Calculated properties

β-GaSe [P63/mmc], -1% uniaxial strain along [0001] by r2SCAN+D3(BJ) -> calculated lowest direct band-gap energy E_dir 1.367 eV; vs measured: unstrained GaSe (P63/mmc): smallest direct gap 1.97 eV (powder, diffuse reflectance)
BI₃ [P6₃/m] by r2SCAN+D3(BJ) -> calculated lowest direct band-gap energy E_dir 3.193 eV